Formula  Space group  System  Theory  Result  lab value
zinc-blende Si0.5Ge0.5  -  -  LDA  atomic volume 20.9 Å³ per atom  -
double perovskite caesium silver indium bromide  Fm-3m  -  PBEsol  atomic volume 32.6 Å³ per atom  -
hexagonal ordered W0.75Mo0.25S2  P-6m2  -  r2SCAN  me* 0.66 m_0  -
orthorhombic Cu3Cd  Pmmm  -  PBEsol  mass density 9.389 g/cm^3; mean distance to the closest neighbouring atom 2.538 Å; cell parameter a 2.904 Å; b lattice parameter 3.055 Å; cell length c 6.040 Å; average Cd-site bond length (12 nearest neighbors) 2.800 Å  -
Pb2MgSeTe2  P3m1  at 3 GPa  LDA  bulk modulus B 65 GPa  -
rhombohedral GeNb2O6  R3  -  PBEsol  atomic volume 13.4 Å³ per atom  -
anatase hafnium dioxide  -  -  MACE-MPA-0 (machine-learned potential)  G_VRH 45.59 GPa; E_Hill 125.2 GPa; E − E(Pca21) -19.95 meV atom⁻¹  HfO2 (P21/c): shear modulus 109.2 GPa (powder, sonic resonance at room temperature); HfO2 (phase not stated): Young's modulus 220 GPa
HgZnSe2  P3m1  at 3 GPa  Stillinger-Weber (force field)  atomic volume 24.1 Å³ per atom  -
rhombohedral NaCd4P3  R-3m  -  PBEsol  mass density 5.311 g/cm^3; mean distance to the closest neighbouring atom 2.637 Å; cell parameter a 4.312 Å; cell length c 32.94 Å; average Na-site bond length (12 nearest neighbors) 3.236 Å  -
Pt2NiCuAl5  P3m1  +0.75% uniaxial strain along [0001]  PBEsol  atomic volume 16.2 Å³ per atom  -
LiSrCrF6  P-31c  -  PBE+U  atomic volume 14.0 Å³ per atom  -
NbWS2Se2  P3m1  -  LDA  D(E) averaged from about 0.2 eV below to about 0.2 eV above EF 0.457 states/eV per atom  -